r²SCAN run on PbCuPdSe3 (P212121), neutral vacant Se site, Se-rich limit finished: formation energy = 1.09 eV
r²SCAN run on Ta2Nb2C3 (C2/m), (201) surface finished: surface formation energy = 2.36 J/m^2
r2SCAN+rVV10 run on TiCoBi (F-43m), (210) slab, spin-restricted finished: surface formation energy = 1.99 J/m^2
r2SCAN+rVV10 run on Zn2Sn2As3N (C2) finished: modulus of rigidity = 40 GPa, Young's modulus E = 102 GPa
r²SCAN run on La2Pd2Ga (Immm) finished: total magnetic moment per atom = 0.00 Bohr magnetons per atom
r2SCAN+rVV10 run on Ca3TeO6 (P21/c) finished: bulk modulus B0 = 130 GPa
r²SCAN run on Y2RuAg (P4/mmm) finished: bulk modulus B0 = 86 GPa
r²SCAN run on Ti3GaN (Cmcm), (130) slab finished: surface formation energy = 1.99 J/m^2
r²SCAN run on MnPd5 (Cmmm), (131) slab finished: WF = 4.92 eV
r²SCAN run on K2Ni2C12O12·2H2O (P21/c) finished: D_calc = 2.64 g/cc, energy above the convex hull of competing phases = 124 meV per atom, energy of cohesion = 5.47 eV atom⁻¹
r²SCAN run on LaAlTeO6 (P-31c), (10-10) surface finished: surface formation energy = 1.22 J/m^2
r²SCAN run on BaAs2O6 (C2/c), (021) slab finished: E_vac − E_VBM = 7.21 eV
r²SCAN run on 2H-BaCoO3 (P63/mmc), (10-10) slab finished: surface formation energy = 0.66 J/m^2
r²SCAN run on La2ZnIrO6 (P21/c), neutral vacant O site finished: change in total cell magnetization due to one vacancy = 0.00 μ_B
HSE06 run on SrWN3 (P1) finished: total magnetic moment per atom = 0.00 Bohr magnetons per atom
r²SCAN run on PaMnGe (C2/m) finished: formation enthalpy = -0.36 eV atom⁻¹
r²SCAN run on Bi2O2Te (I4/mmm), (116) slab finished: surface formation energy = 0.40 J/m^2
r²SCAN run on Ca4Cu3Al (Pmm2) finished: mean E_vac for a set of vacancies = 0.71 eV
r2SCAN+rVV10 run on LaPdBi2 (P4/nmm), (113) slab finished: surface formation energy = 0.93 J/m^2
r2SCAN+rVV10 run on Mg4VO5 (R-3m) finished: V/N = 9.3 A^3/atom
HSE06+D3 run on B32PN31 (Imm2) finished: V/N = 9.0 A^3/atom
r²SCAN run on Cu4Al3Sb(SO4)8 (C2/m), (20-1) surface finished: surface formation energy = 0.19 J/m^2
r2SCAN, from the Fermi surface run on Tb2Co2Ni15 (R-3m) finished: mean free-carrier plasma frequency ωpl = 3.09 eV
r2SCAN+U, at the ground state's structure run on CaAl2S4 (Fddd) finished: estimated EC − E_5d(Ce³⁺) = 1.48 eV
r2SCAN+rVV10 run on Hf4ZnN2 (Cmcm) finished: bulk modulus B0 = 197 GPa
HSE06 run on Ca2Bi2Se5 (P-3m1) finished: calculated smallest direct band-gap energy Eg,dir = 1.62 eV, calculated SOC-corrected band gap = 0.93 eV
r²SCAN run on V2IrC (P63/mmc) finished: formation enthalpy = -0.62 eV atom⁻¹
PBEsol run on ScAl2Ge2 (P-3m1) finished: V/N = 18.9 A^3/atom
r²SCAN run on GdPd2In (Fm-3m) finished: modulus of rigidity = 27 GPa, Young's modulus E = 75 GPa
G0W0 with spin-orbit coupling run on Y2Mo4O15 (P21/c) finished: calculated VBM–CBM gap = 5.75 eV; vs experiment: optical gap 3.5 eV (roughly, from a Tauc plot for an indirect gap, at an unstated temperature, by diffuse reflectance, on a powder)
r2SCAN+rVV10 run on CeHCl2 (P63/mmc) (remark: the magnetic order is undecided) finished: largest atomic magnetic moment = 0.92 μ_B, magnetization = 0.00 T
r²SCAN run on HfBe5 (P6/mmm), (11-21) slab finished: WF = 4.65 eV